Compound	Symmetry	System	Method	Remark	Calculated smallest valence-to-conduction band gap at the same k-point [eV]	observed
AsGa₆P₅	P3m1	+2.25% shear, axes [0001] and [11̄00]	PBE0@PBE	-	2.497	-
GeSnTe₂	Pm	-	GLLB-SC	-	0.356	-
Cd₆S₅Se	P3m1	-0.8% (101̄0) biaxial strain	PBEsol	-	0.728	-
K2TaNbO6	P4/mmm	-	HSE06@PBE	-	3.860	-
LaLuO₃	P3m1	+1.6% (0001) biaxial strain	HSE06	-	6.036	unstrained LaLuO3 (perovskite, Pnma): optical gap 5.6 eV
MoS₃SeW	P3m1	-1.5% (0001) biaxial strain	revTPSS	-	1.350	-
SrCaTi2O6	I-42m	-	PBEsol	-	2.119	-
Ga₂GeO₇Si	Cm	with the lattice vectors of In₂GeSiO₇	HSE03	-	3.241	-
SiO2	I-4	-	PBE	-	5.633	SiO2 (P42/mnm): optical gap 8.75 eV (single crystal, 290 K, optical absorption threshold)
wurtzite AlSb	-	-1.5% (0001) biaxial strain	LDA	-	1.133	unstrained AlSb (F-43m): smallest direct gap 2.2 eV (Gamma-point gap)
Li₈O₆Pb	R3̄	+2.25% shear, axes [11̄00] and [0001]	HSE06@PBE	-	4.201	-
CaH2	P42/mnm	at 16 GPa	HSE06@PBE	-	2.590	-
GeSiSn₂	P4̄m2	at 4.5 GPa	HSE06	-	0.950	-
O₆Pb₂TiZr	I4/m	-	r2SCAN	-	2.663	-
Sn3GeO8	Cmmm	-	LDA (VWN)	-	0.457	-
HfTiSi2O8	Immm	-	B3LYP	-	3.281	-
BInPSb	R3m	-	HSE06@PBE	-	1.178	-
GeMg₄O₈Si	I4̄	-	HSE06	-	5.336	-
Ga2AlP3	P63mc	-	r2SCAN	-	2.072	-
AlIn₂N₄Sc	Cm	with the lattice vectors of In₂GaAlN₄	PBE+D2	-	1.466	-
cubic Br₃CsPb	-	-	GLLB-SC	-	2.960	-
AsBGaN	Pmn2₁	-	HSE06	-	1.526	-
AlN	F4̄3m	at 3 GPa	PBEsol	-	4.144	AlN (F-43m): smallest direct gap 5.93 eV (film, spectroscopic ellipsometry)
In2PAs	R3m	-	HSE06	-	0.385	-
BaO₆SrZr₂	Pmm2	-	PBEsol	-	3.427	-
cinnabar-type HgSe	P3121	+4.5% biaxial strain in the (10-10) plane	AM05	-	0.718	unstrained HgSe (F-43m): band gap 0.0 eV (zero-gap material)
GeSi₃	P2/m	+2.4% (001) biaxial strain	GW (G₀W₀@PBE)	doubtful: the step to a band edge, which was taken from another method's bands, may not hold here	0.454	-
Cu₃NbS₄	P4̄3m	with the lattice vectors of Cu₃VS₄	PBE	-	2.089	-
AlAsGaSb	R3m	-1% (101̄0) biaxial strain	HSE06@PBE	-	1.017	-
K4CuAgP2	C2/m	-	HSE06	-	1.827	-
Cd3STe2	I-4m2	-1% biaxial strain in the (100) plane	WC	-	0.368	-
GeO₄Si	F4̄3m	with the lattice vectors of ZrSiO₄	HSE06	-	3.071	-